C6H10CoO6 (C2/c): calculated and measured properties

Volume. Experiment gives 8.79 Å³/atom (165 K, diffraction). Calculations give 8.62 Å³/atom with r²SCAN+U+rVV10.